DFT results

We ran PET-OMat-S (machine-learned potential) on rhombohedral TaNbC<sub>2</sub> (space group R-3m, no. 166) and found that its volume is 11.3 Å³/atom.

We ran DFT (r2SCAN) on Ga3BAs4 (space group P-43m) and found that its volume is 20.4 Å³/atom.

When monoclinic Y<sub>2</sub>Sc<sub>3</sub>AlN<sub>6</sub> (space group C2/m, no. 12) is calculated with DFT (PBE), the volume is 12.1 Å³/atom.

When V2CrFe (space group P4/mmm) is calculated with SevenNet-l3i5 (machine-learned potential), the volume is 12.4 Å³/atom.

When LuScOs4 (space group P63mc) is calculated with DFT (PBE), the volume is 17.0 Å³/atom.

Measurements on GeS (Pnma) find a volume of 20.54 Å³/atom (diffraction). We ran rev-vdW-DF2 on orthorhombic germanium monosulfide and found that its volume is 20.9 Å³/atom.

Experimentally, BiScO3 (C2) has a volume of 13.73 Å³/atom (diffraction). We ran optB86b-vdW on BiScO3 (space group R3c) and found that its volume is 13.6 Å³/atom.

We ran DFT (r2SCAN) on Pb4SSeTe2 (space group P-1) and found that its volume is 31.1 Å³/atom.